AlNaAsH in P63mc, hexagonal, external pressure of 6 GPa by PBEsol → V/N 16.1 Å³ per atom
BAs in Fm-3m, cubic by LDA → V/N 11.8 Å³ per atom [expt.: BAs (F-43m): volume = 13.63 Å³/atom (diffraction)]
Pb2CaCl6 in C2/m, monoclinic by r²SCAN+rVV10 → V/N 29.0 Å³ per atom
HfMoZrCN2 in Cmcm by r²SCAN+SOC → V/N 11.5 Å³ per atom
Sr3SbBr3 in Pm-3m, cubic by SG4 → V/N 36.9 Å³ per atom
Ir4ScSr in F-43m, cubic by r²SCAN-L → V/N 18.1 Å³ per atom
Si7C in P-4m2, +1% biaxial strain in the (001) plane by GFN1-xTB (tight binding) → V/N 19.0 Å³ per atom
Cu2SiTe2S in Cm, monoclinic by WC → V/N 22.9 Å³ per atom
CuSe2 in P63/mmc, hexagonal by BLYP → V/N 23.1 Å³ per atom [expt.: CuSe2 (Pnnm): volume = 19.43 Å³/atom (diffraction)]
GaNi4Lu in F-43m, cubic by PBEsol → V/N 12.9 Å³ per atom
Al2ZnCu4Sc in P4/mmm, tetragonal by HSE06 → V/N 14.2 Å³ per atom
AlCsTe2 in I4/mcm, tetragonal by SG4 → V/N 35.6 Å³ per atom